Calculated properties

DFT-PBEsol predicts that hexagonal CsBr (caesium bromide) [P6<sub>3</sub>/mmc, #194] (wurtzite input cell) has a bulk modulus B<sub>0</sub> of 10 GPa. In experiments on CsBr (CsCl structure, Pm-3m), the bulk modulus is 15.93 GPa (298 K, from single-crystal elastic constants).
PET-OMat-S (machine-learned potential) gives tetragonal Hf2 In1 W1 [P4/mmm, #123] a bulk modulus B<sub>0</sub> of 121 GPa.
DFT-r2SCAN predicts that LuRu2B2 [I4/mmm] has a bulk modulus B<sub>0</sub> of 127 GPa.
DFT-PBEsol predicts that PdPt5Cu2 [I4/mmm] has a bulk modulus B<sub>0</sub> of 246 GPa.
PET-OMAD-S (machine-learned potential) gives rhombohedral Al1 C1 Hf2 [R-3m, #166] a bulk modulus B<sub>0</sub> of 123 GPa.
DFT-HSE06 gives hexagonal Cd1 Rh3 [P6<sub>3</sub>/mmc, #194] a bulk modulus B<sub>0</sub> of 200 GPa.
MACE-MPA-0 (machine-learned potential) gives orthorhombic Mo1 Ni5 [Cmmm, #65] a bulk modulus B<sub>0</sub> of 204 GPa.
DFT-PBEsol gives tetragonal ZrO<sub>2</sub> (zirconium oxide) [P4<sub>2</sub>/nmc, #137] (at a pressure of 20 GPa) a bulk modulus B<sub>0</sub> of 289 GPa. In experiments on ZrO2 (P21/c), the bulk modulus is 159 GPa (powder, 298 K, synchrotron X-ray diffraction under hydrostatic pressure).
DFT-PBEsol gives tetragonal MgSeO<sub>4</sub> (magnesium selenate) [I-4, #82] a bulk modulus B<sub>0</sub> of 12 GPa.
DFT-PBEsol predicts that rhombohedral Al1 B2 Ga1 N4 [R3m, #160] has a bulk modulus B<sub>0</sub> of 252 GPa.
PET-MAD-S 1.6 (machine-learned potential) predicts that monoclinic Si4 Ti3 Zr1 [Cm, #8] has a bulk modulus B<sub>0</sub> of 138 GPa.
DFT-PBEsol predicts that hexagonal Ge2 Pt6 S1 [P-62m, #189] has a bulk modulus B<sub>0</sub> of 167 GPa.